Calculated properties

1. Mg$_4$Pt$_2$GaGe (space group P$\bar{6}$m2, no. 187): SevenNet-0 (machine-learned potential) mean atomic volume 18.1 Å^3/atom
2. Pt$_2$Ni$_3$Si$_2$ (space group C2/m, no. 12): GGA-PBEsol mean atomic volume 12.2 Å^3/atom
3. HfAu4 (space group Fmmm): GGA-PBEsol (remark: doubtful: it relaxed to a cell whose proportions differ from the given one's by over 8%) mean atomic volume 17.6 Å^3/atom
4. ZrSi2C3 (space group Cm): GGA-PBEsol mean atomic volume 12.1 Å^3/atom
5. B2 ScIr (space group Pm$\bar{3}$m, no. 221): GGA-PBEsol mean atomic volume 16.2 Å^3/atom; vs experiment: volume = 16.48 Å³/atom (diffraction)
6. Cs$_2$ZnSnTe$_4$ (space group I$\bar{4}$2m, no. 121): HSE mean atomic volume 39.6 Å^3/atom
7. SrAuIn$_3$ (space group Fmm2, no. 42): r²SCAN mean atomic volume 26.4 Å^3/atom
8. Ca2AuN (space group Cmcm): GGA-PBEsol mean atomic volume 19.1 Å^3/atom; vs experiment: volume = 19.89 Å³/atom (diffraction)